Calculated properties

* SnCa₆Sr₆Si₅ (P-6, #174), (0001) plane strained biaxially by -0.75%: vdW-DF3-opt2 V/N 30 A^3/atom
* Mg₃Ti₄ (I4/mmm, #139): EAM (force field) V/N 20 A^3/atom
* HgAgKS₂ (C2/m, #12), (010) plane strained biaxially by +1.5%: DFT-HSE06 V/N 29 A^3/atom
* PdHf₂N (Cmcm, #63), uniaxially strained by +2% along [100]: DFT-r2SCAN V/N 15 A^3/atom
* ZrAl₂BaO₆ (P2₁/c, #14), (001) plane strained biaxially by -2.4%: MACE-MPA-0 (machine-learned potential) V/N 14 A^3/atom
* Al₂Rh₂Si (P-3m1, #164): DFT-r2SCAN V/N 15 A^3/atom
* C6H3F3 (C2/c): rev-vdW-DF2 V/N 11 A^3/atom [observed: volume 11.65 Å³/atom (233 K, diffraction)]
* CrTiHf₂N₄ (Cmmm, #65): DFT-r2SCAN (remark: doubtful) V/N 11 A^3/atom
* WScB₂ (Amm2, #38): DFT-PBEsol V/N 11 A^3/atom
* HgBeSi₂As₄ (I-4, #82): MACE-MPA-0 (machine-learned potential) V/N 22 A^3/atom
* Pt₂CoFe₃ (P2/m, #10), (010) plane strained biaxially by -2.4%: DFT-PBEsol V/N 12 A^3/atom
* TaV₂TiSi₄ (Pmm2, #25): PET-OMAD-S (machine-learned potential) (remark: doubtful: it relaxed to a cell whose proportions differ from the given one's by over 8%) V/N 14 A^3/atom
* MgZn3Se4 (Cm), Cm order with 46% unlike pairs: DFT-r2SCAN V/N 24 A^3/atom
* In₂LuYO₆ (P-3m1, #164): DFT-r2SCAN V/N 14 A^3/atom
* RuAlMo₄N₂ (P-6m2, #187): MACE-MPA-0 (machine-learned potential) V/N 12 A^3/atom
* Ru₅Fe₂Si (Pbam, #55): MACE-MPA-0 (machine-learned potential) (remark: not the ground state) V/N 13 A^3/atom
* Zr₃Si (Pm-3m, #221): DFT-r2SCAN V/N 20 A^3/atom
* Ni₄Pd₃Fe (I4/mmm, #139): DFT-r2SCAN V/N 12 A^3/atom
* Ga₄Rh₆NbTi (Cmmm, #65): PET-MAD-S 1.6 (machine-learned potential) V/N 14 A^3/atom
* C₂H₇N₃S₂ (P-1, #2): r2SCAN+rVV10 V/N 10 A^3/atom
* cobalt(III) oxide (Cmcm, #63): DFT-r2SCAN (remark: not the ground state) V/N 8 A^3/atom
* Rb₂AsGeH (P2₁/m, #11): PET-MAD-S 1.6 (machine-learned potential) V/N 28 A^3/atom
* RuW₂Ta₂ (I4/mmm, #139): DFT-HSE06 V/N 16 A^3/atom
* In₃LaMg₄ (P4/mmm, #123): MS1 V/N 26 A^3/atom